Simulation summary

At the r²SCAN level, rhombohedral Ag3 Cs2 Fr1 Sb2 (space group R-3m) shows a V/N of 38.1 Å³/atom. At the TM level, BaPdP (space group P63/mmc) shows a V/N of 23.8 Å³/atom. At the rVV10 level, hexagonal Rn (space group P63/mmc) shows a V/N of 59.1 Å³/atom. According to r²SCAN, tetragonal As1 In4 N1 P2 (space group I-42m) has a V/N of 23.4 Å³/atom. According to MACE-MPA-0 (machine-learned potential), Ag3ClI2 (space group Imm2) has a V/N of 33.6 Å³/atom. In experiments on La2NiO4 (I4/mmm), the volume is 13.52 Å³/atom (diffraction). According to GGA-PBEsol, K2NiF4-type La2NiO4 has a V/N of 13.0 Å³/atom. According to rVV10, monoclinic Hf2 Nb1 Te6 (space group C2/m) has a V/N of 30.7 Å³/atom. Measurements on MnO2 (P42/mnm) find a volume of 9.21 Å³/atom (diffraction). According to SevenNet-0 (machine-learned potential), MnO2 (space group Pnnm) has a V/N of 9.7 Å³/atom. According to r²SCAN, rhombohedral Co1 Ge1 Sr2 (space group R3m) (uniaxially strained by +2% along [0001]) has a V/N of 31.4 Å³/atom. As measured, unstrained Ge (P43212) has a volume of 20.45 Å³/atom (diffraction). According to r²SCAN, ST12 germanium (+1% isotropic strain within the (001) plane) has a V/N of 21.2 Å³/atom. At the PET-OMat-S (machine-learned potential) level, MnCo4Te6 (space group R-3) (-1% biaxial strain in the (0001) plane) (remark: not the ground state) shows a V/N of 19.5 Å³/atom. According to rev-vdW-DF2, trigonal Hf2 S6 Sn1 (space group P-3m1) has a V/N of 22.3 Å³/atom. Measurements on ZrSe3 (P21/m) find a volume of 23.89 Å³/atom (diffraction). According to rev-vdW-DF2, ZrSe3 (space group P21/m) has a V/N of 23.9 Å³/atom. At the LDA level, SnS2 (space group P-6m2) shows a V/N of 21.8 Å³/atom. At the SCAN+rVV10 level, monoclinic C4H6S (space group C2/c) shows a V/N of 10.0 Å³/atom. At the SevenNet-0 (machine-learned potential) level, monoclinic Al2 Cu2 Se1 Te3 (space group C2) shows a V/N of 26.5 Å³/atom. Measurements on Cr1 K3 O8 (I-42m) find a volume of 14.14 Å³/atom (173 K, diffraction). According to GGA-PBEsol, tetragonal Cr1 K3 O8 (space group I-42m) has a V/N of 14.1 Å³/atom. According to PET-OMAD-S+D3(BJ) (machine-learned potential), hexagonal Mg3 N3 P1 (space group P63/mmc) (at 3 gigapascals) has a V/N of 12.4 Å³/atom. According to PET-OMat-S (machine-learned potential), monoclinic Pb5 S3 Se2 Sn1 Te1 (space group Cm) has a V/N of 29.3 Å³/atom. At the HSE level, tetragonal Ga8 P7 Sb1 (space group I-42m) (-0.8% isotropic strain within the (001) plane) shows a V/N of 21.0 Å³/atom. According to PET-MAD-S 1.6 (machine-learned potential), tetragonal Mo3 W4 (space group I4/mmm) has a V/N of 15.9 Å³/atom. At the r²SCAN level, orthorhombic Pd3 Ti2 V4 (space group Fmm2) shows a V/N of 14.6 Å³/atom. According to PET-OMat-S (machine-learned potential), Al5N3PAs (space group Imm2) (-0.5% biaxial strain in the (010) plane) has a V/N of 14.3 Å³/atom. According to GGA-PBEsol, Sn5STe4 (space group Imm2) has a V/N of 30.1 Å³/atom. According to r²SCAN, ScInGaTiO6 (space group R3) has a V/N of 11.2 Å³/atom. According to HSE, tetragonal Co1 La1 Pt1 Si2 (space group P4/nmm) has a V/N of 17.1 Å³/atom. According to r²SCAN, tetragonal Br1 I5 Rb2 V1 (space group I4mm) has a V/N of 39.6 Å³/atom. In experiments on unstrained NbS (P-6m2), the volume is 15.55 Å³/atom (diffraction). According to r²SCAN, hexagonal niobium monosulfide (space group P-6m2) (+1.5% isotropic strain within the (0001) plane) has a V/N of 15.9 Å³/atom. According to r²SCAN, tetragonal Ag5 Hg4 (space group I4/mmm) has a V/N of 19.6 Å³/atom. At the r2SCAN+rVV10 level, NiPdIn2 (space group Pmm2) shows a V/N of 16.1 Å³/atom. According to r2SCAN+rVV10, trigonal Hf1 S2 Se2 V1 (space group P-3m1) has a V/N of 21.6 Å³/atom. At the GGA-PBEsol level, Ba2Ag3Se2Te2 (space group I4/mmm) shows a V/N of 28.8 Å³/atom.